{"compound": "defect chalcopyrite zinc indium selenide", "system": "(001)-plane biaxial strain: -2%", "method": "HSE06@PBE", "computed energy gap [eV]": 1.66, "lab value": "unstrained ZnIn2Se4 (I-4): band gap = 1.82 eV"}
{"compound": "CuPt-ordered In₀.₅Al₀.₅P", "method": "WC", "computed energy gap [eV]": 1.27, "lab value": "In0.5Al0.5P (alloy, F-43m): smallest direct gap = 2.61 eV (film, 6e+17 carriers per cm³, p-type cladding layer in laser structure, photoreflectance)"}
{"compound": "RuMo₂Si₆", "space_group": "P3̄m1, No. 164", "method": "PBEsol", "computed energy gap [eV]": 0.00}
{"compound": "Sr₂Hf₂O₅Te", "space_group": "I422, No. 97", "system": "under 6 GPa", "method": "PBEsol", "computed energy gap [eV]": 1.65}
{"compound": "ZrSnS₂Se₂", "space_group": "P3m1, No. 156", "method": "PBEsol", "computed energy gap [eV]": 0.38}
{"compound": "TiSnS4", "space_group": "Pc", "method": "PBE", "remark": "doubtful: so small a gap may close between the k-points", "computed energy gap [eV]": 0.05}
{"compound": "ordered AlAs₀.₅P₀.₅", "space_group": "P3m1, No. 156", "method": "PBEsol", "computed energy gap [eV]": 1.14}
{"compound": "PbGa", "space_group": "Pm3̄m, No. 221", "method": "PBE", "computed energy gap [eV]": 0.00}
{"compound": "La₂FeAlO₆", "space_group": "P4/mmm, No. 123", "method": "HSE06", "computed energy gap [eV]": 0.00}
{"compound": "PbCd₂SSe₂", "space_group": "Imm2, No. 44", "method": "PBEsol", "computed energy gap [eV]": 1.44}
{"compound": "WTaS₂Se₂", "space_group": "P3m1, No. 156", "method": "PBE+D3(BJ)", "computed energy gap [eV]": 0.00}
{"compound": "monoclinic indium(II) selenide", "space_group": "C2/m, No. 12", "method": "GW (G₀W₀@PBE)", "computed energy gap [eV]": 0.99, "lab value": "InSe (phase not stated): band gap = 1.26 eV (direct)"}
{"compound": "HfSnO₄", "space_group": "Cmmm, No. 65", "system": "+4.5% shear deformation between [010] and [001]", "method": "HSE06@PBE", "computed energy gap [eV]": 4.17}
{"compound": "In₃AlP₂Sb₂", "space_group": "R3m, No. 160", "system": "uniaxial ε_[112̄0] = +1%, ε⊥ = 0", "method": "PBEsol", "computed energy gap [eV]": 0.00}
{"compound": "Na₆BiSbO₈", "space_group": "P2, No. 3", "system": "(100)-plane biaxial strain: -4.5%", "method": "RPBE", "computed energy gap [eV]": 1.46}
{"compound": "RuIr₃O₈", "space_group": "R3̄, No. 148", "system": "-2.4% (0001) biaxial strain, out-of-plane dimension fixed", "method": "AM05", "computed energy gap [eV]": 0.00}